Computed values

tetragonal K2GeCl6 (I4/m)
functional: r2SCAN+D3(BJ)-ATM
ε(0): 6.6

Mn2NiAl3 (P4/mmm)
functional: HSE06
remark: doubtful
lowest ω_opt(Γ) (< 0 if imaginary): 117.1 cm⁻¹

orthorhombic In2Al2GaP4As (Imm2)
functional: PBEsol+D3(BJ)
remark: doubtful: it includes the strain energy of another functional's geometry
formation energy per atom: -0.31 eV per atom

tetragonal HgF (I4/mmm), at a pressure of 8 GPa
functional: HSE06+D3
lowest ω_opt(Γ) (< 0 if imaginary): 41.39 cm⁻¹

tetragonal Mn3MoRu2 (P4/mmm)
functional: LDA
remark: doubtful
density of states within about 0.2 eV of the Fermi energy: 1.086 states/eV per atom
spin polarisation in the vicinity of the Fermi level: 64.80 %
highest spin moment of any atom: 2.720 μB

cubic NiAlGe (F-43m), uniaxial strain ε = +2.4% along [110]
functional: rev-vdW-DF2
lowest ω_opt(Γ) (< 0 if imaginary): 182.5 cm⁻¹

orthorhombic YCo2GeAs (Fmm2)
functional: r²SCAN
lattice constant a: 5.673 Å
b: 5.682 Å
lattice parameter c: 9.745 Å
ρ_calc: 7.492 g/cm3
mean nearest-neighbour distance: 2.471 Å
mean interatomic distance between germanium and its 5 nearest neighbouring atoms: 2.368 Å

rhombohedral NbAl2C2 (R-3m)
functional: r²SCAN
density of states within about 0.2 eV of the Fermi energy: 0.248 states/eV per atom

Ru2NiAl3 (P-3m1), +3% biaxial strain in the (0001) plane
functional: r²SCAN
V/N: 13.3 Å^3/atom

orthorhombic SrCaRh4Sn4 (Cmmm), uniaxial strain ε = -1.5% along [001]
functional: HSE12s
calculated VBM–CBM gap: 0.00 eV

orthorhombic V6RuMo (Amm2)
functional: MACE-MPA-0 (machine-learned potential)
incompressibility: 234 GPa

monoclinic Zn5S4Se (Cm)
functional: PBEsol
conduction-band effective mass: 0.15 m0

rhombohedral GaGeBi (R-3m)
functional: MACE-MPA-0 (machine-learned potential)
V/N: 29.8 Å^3/atom

tetragonal Co2Ni3Ag (P4/mmm), biaxial ε_∥ = +0.75%, (001) plane
functional: r²SCAN
lattice constant a: 2.591 Å
lattice parameter c: 10.57 Å
ρ_calc: 9.406 g/cm3
mean nearest-neighbour distance: 2.454 Å
distance from nickel to the closest atom in its first coordination shell: 2.413 Å
d_max from Ni to its first coordination shell: 2.743 Å

trigonal Sb4Se4Br3Cl (P3m1)
functional: rVV10
stiffness matrix element C33: 32.63 GPa
stiffness matrix element C44: 11.90 GPa
largest normal-mode wavenumber at the simulation cell's Brillouin-zone center: 202.2 cm⁻¹
mixing enthalpy with respect to P3m1 SbSeCl and P3m1 SbSeBr: 1.278 meV/atom
Poisson's ratio (Hill): 0.281

orthorhombic LaCuO3 (Ama2)
functional: PBEsol
V/N: 13.6 Å^3/atom
measured: LaCuO3 (P4/mmm): volume 11.59 Å³/atom (diffraction)

TiCoGe (P63/mmc)
functional: PBEsol+DMFT
maximum long-time d-shell magnetic moment in the paramagnetic phase: 0.218 μB
max. instantaneous d moment: 1.607 μB
quasiparticle mass renormalization: 1.389

monoclinic YAgTe2 (P2/m)
functional: PBEsol
remark: doubtful
ε_∞ (isotropic average): 11.34
average κ_L at room temperature: 0.923 W m-1 K-1
isotropic average of the lattice thermal conductivity tensor at room temperature in the absence of isotopic disorder: 0.924 W m-1 K-1
long-wavelength index of refraction (isotropic average): 3.367

tetragonal MgGa2SiN4 (I-42m), under biaxial strain of +3% in the (001) plane, other dimensions fixed
functional: PET-MAD-S 1.6 (machine-learned potential)
strain energy per atom: 24.38 meV/atom
average in-plane stress (tensile positive): 11.18 GPa

Pb2SiGe3 (Cm), at 2 GPa
functional: PBEsol
V/N: 26.6 Å^3/atom

MgCd2Hg2Se5 (R3m)
functional: r²SCAN
lowest ω_opt(Γ) (< 0 if imaginary): 17.52 cm⁻¹

tetragonal CuSbSn (P4/nmm)
functional: PBEsol
formation energy per atom: 0.06 eV per atom

triclinic Ba2Y2Zn3Ag5 (P1)
functional: r2SCAN+SOC
remark: doubtful: it includes the strain energy of another functional's geometry
mixing enthalpy with respect to Immm BaYZn4 and Immm BaYAg4: -5.744 meV/atom

rhombohedral Na2SrPbCl6 (R3)
functional: DD-RSH-CAM+SOC
calculated VBM–CBM gap: 6.35 eV

tetragonal SnSiS4 (I-4)
functional: DD-RSH-CAM
calculated VBM–CBM gap: 3.91 eV

ZrTi2Te6 (P-31m)
functional: optB88-vdW
density of states within about 0.2 eV of the Fermi energy: 0.487 states/eV per atom

rhombohedral KICl2 (R-3m)
functional: HSE03
calculated minimum direct band gap: 3.484 eV
hole effective mass (harmonic mean over directions): 1.455 m0

tetragonal LaAu2GeSi (I4mm)
functional: r²SCAN
lowest ω_opt(Γ) (< 0 if imaginary): 42.44 cm⁻¹

rhombohedral FrRuCl6 (R-3)
functional: HSE12
remark: not the ground state; doubtful
conduction-band effective mass: 2.21 m0

w-BN, under biaxial strain of +1% in the (11-20) plane, other dimensions fixed
functional: HSE06
calculated minimum direct band gap: 9.814 eV
measured: BN (hexagonal (layered), P63/mmc): smallest direct gap 6.42 eV (film, 300 K, photocurrent excitation spectroscopy)

Ag2Au2SeS (Pm)
functional: HSE06
ρ_calc: 7.684 g/cm3
mean nearest-neighbour distance: 2.416 Å
mean interatomic distance between sulfur and its 4 nearest neighbouring atoms: 2.421 Å
mean interatomic distance between selenium and its 4 nearest neighbouring atoms: 2.522 Å

Ge3Si (P-3m1)
functional: TPSS
formation energy per atom: 0.03 eV per atom